| Compound | Space group | System | Theory | Remark | Result | experimental value |
|---|---|---|---|---|---|---|
| Hg2ZnTeS2 | Imm2 | - | DFT (PBE) | - | formation energy per atom -0.30 eV/atom | - |
| (100) HfO2 surface | P4_2/nmc | 9.0 Å thick film | DFT (PBE) | - | specific surface energy 1.41 J m-2 | - |
| HfNbS4 | - | sheet | DFT (PBEsol) | doubtful: it includes the strain energy of another functional's geometry | enthalpy of mixing from the two-dimensional end members HfS2 and NbS2 of the same structure type 50.18 meV atom⁻¹ | - |
| zinc-blende CdS | F-43m | - | DFT (PBEsol) | - | average electron effective mass 0.11 mₑ | CdS (P63mc): electron mass 0.2 m_e (at Γ) |
| Si2GeSn | R3m | boron-for-silicon substitution (next to 1 Ge and 3 Sn), 1-in-14 replacement | r2SCAN+SOC | doubtful: it includes the strain energy of another functional's geometry | substitutional energy 0.66 eV | - |
| α-GeSe | Pnma | sheet, 2 layers | DFT-LDA | - | ionization potential 4.79 eV | GeSe (orthorhombic (GeS-type, Pnma)): ionisation energy 5.47 eV (photoemission) |
| VTiCN | R3m | (11-20) surface, 7.4 Å film | MACE-MPA-0 (machine-learned potential) | - | specific surface energy 2.45 J m-2 | - |
| Sc3In2AlN6 | P4mm | neutral vacancy on the indium sublattice (site 2 of 2), supercell size: 48 atoms, reference: pure elements | MACE-MPA-0+D3(BJ) (machine-learned potential) | - | formation energy 3.22 eV | - |
| (11-20) EuGaAl2As surface | P3m1 | 8.5 Å thick film | DFT (PBEsol) | - | work function Φ 3.64 eV | - |
| CdZn3S2Se2 | Cm | at a (11-20) biaxial strain of +2.4%, indices referred to the ordered structure's axes | DFT (PBEsol) | - | unit cell dimension a 7.026 Å; lattice parameter b 3.888 Å; lattice constant c 13.52 Å | - |
| Cu8O2SeS | F-43m | - | DFT (PBEsol) | doubtful | one-third of the trace of the high-frequency dielectric tensor 9.025; direction-averaged n(0) 3.004 | - |
| (11-20) CuPt-ordered GaAlAs2 surface | - | 10.1 Å thick film | r2SCAN meta-GGA | - | electron affinity 4.29 eV | - |
| In2SbBi | P21/m | (010) surface, 9.7 Å film | DFT (PBEsol) | - | average nearest-neighbor distance 3.004 Å; separation of the film's two opposite outermost atomic planes 7.180 Å; minimum distance between any two atoms 2.954 Å | - |
| A15 Ta3Ge | - | neutral germanium on the tantalum site, tantalum-rich, 32 atoms/cell | r2SCAN meta-GGA | - | formation energy 0.98 eV | - |
| GeSi3 | P2/m | boron-for-silicon substitution (next to 1 Ge and 3 Si), 1-in-24 replacement | GFN1-xTB (tight binding) | - | calculated electronic gap between occupied and empty levels 0.000 eV | - |
| Ag4AlGa3O4Se4 | R3m | - | SevenNet-0 (machine-learned potential) | doubtful: it includes the strain energy of another functional's geometry | excess enthalpy over a mechanical mixture of R3m AgAlOSe and R3m AgGaOSe -1.179 meV atom⁻¹ | - |